Calculated properties

Task: estimate the r2SCAN+D4 result for C8H5ClN4 (P-1).
Answer: E_form 0.01 eV atom⁻¹

Task: estimate the PBEsol result for BaPtZn3 (Pm-3m).
Answer: VRH Poisson's ratio 0.339

Q: What does LDA give for SnSSe (P63mc)?
A: The calculated lowest direct bandgap is 0.898 eV.

Q: What does MACE-MPA-0 (machine-learned potential) give for CrRhNi2 (F222)?
A: The G_Hill is 113.0 GPa, the VRH-averaged elastic modulus E is 287.4 GPa, the VRH Poisson's ratio is 0.272, the polycrystalline longitudinal elastic wave velocity vl is 6.201 km s⁻¹, the transverse acoustic velocity vT in polycrystalline form is 3.471 km s⁻¹ and the elastic Debye temperature θD is 501.7 K.

Q: What does HSE06 give for TiZn2Al5 (C2/m) (-2% biaxial strain in the (010) plane)?
A: The density of states within about 0.2 eV of the Fermi energy is 0.247 states/eV per atom, the E_strain is 7.392 meV per atom and the average in-plane normal stress (+ tensile, − compressive) is -3.894 GPa.

Task: estimate the r2SCAN result for WCrSi3C5 (P3m1) (at the lattice parameters of WTiSi3C5).
Answer: calculated bandgap 0.00 eV

Task: estimate the PBEsol result for MnAg3Se4 (I-42m) (alternating spin-up and spin-down (001) planes).
Answer: magnetization M 0.00 Bohr magnetons per atom

Experiment gives CdTiO3 (R-3) a formation enthalpy of -1231 kJ/mol (298 K, Barin's thermochemical tables).
Task: estimate the r2SCAN result for orthorhombic perovskite CdTiO3 (Pnma).
Answer: E_form -2.55 eV atom⁻¹